First-principles data

Mo-Ir compound MoIr (space group No. 123) by HSE (remark: without LO-TO splitting) -> highest zone-center phonon frequency 166 cm⁻¹
La-Zn compound LaZn (space group No. 74) by AM05 -> volume 24.1 Å³ per atom [measured: LaZn (Pm-3m): volume = 26.37 Å³/atom (diffraction)]
SrNbO3 (strontium niobium oxide) (space group No. 167) by TASK -> density of states within about 0.4 eV of the Fermi level 0.250 states/eV per atom
In2Ga2PSbAs2 (space group No. 6), using the In2Al2PSbAs2 cell parameters by GGA-PBEsol (remark: without LO-TO splitting) -> highest zone-center phonon frequency 310 cm⁻¹
Mo-Ru-Ir-Rh compound Mo2Ru3Ir2Rh (space group No. 38) by PET-OMat-S (machine-learned potential) -> bulk modulus 287 GPa
SrAgSi3 (space group I4mm), +2.4% biaxial strain in the (110) plane, other dimensions held by HSE (remark: without LO-TO splitting) -> highest zone-center phonon frequency 334 cm⁻¹
Sr-Ca-Ga compound Sr3CaGa2 (space group No. 123) by SevenNet-0 (machine-learned potential) -> volume 35.4 Å³ per atom
InGa3Te3Se (space group P3m1), -0.75% biaxial strain in the (0001) plane by r2SCAN+D3(BJ) -> energy relative to the unstrained cell 1.016 meV/atom, mean in-plane stress, positive in tension -0.725 GPa
ZnO (zinc oxide) (space group No. 216), under uniaxial strain of -2.4% in the [110] direction by LDA -> volume 11.4 Å³ per atom [measured: unstrained ZnO (P63mc): volume = 11.80 Å³/atom (diffraction)]
Sc2O3 (scandium oxide) (space group No. 167) by HSE -> formation energy -3.72 eV per atom [measured: Sc2O3 (Ia-3): formation enthalpy = -1918.8 kJ/mol (298 K)]
Ga3P2As (space group No. 44) by r²SCAN -> transverse speed of sound in a polycrystal 3.437 km/s, elastic Debye temperature 411.0 K
Sn2GeSi2 (space group No. 166), biaxial ε_∥ = +0.8%, (0001) plane by HSE -> volume 26.5 Å³ per atom
TiSi2Se6 (space group No. 162) by r²SCAN -> formation energy -0.48 eV per atom
MgHgS2 (magnesium mercury sulfide) (space group No. 166) by HSE -> calculated band gap 2.61 eV
MgCdPbSiPAs3 (space group No. 1) by TASK -> calculated band gap 0.89 eV
Hf-Ru-Co-Al compound HfRuCoAl (space group No. 216) by HSEsol (remark: doubtful) -> calculated band gap 0.55 eV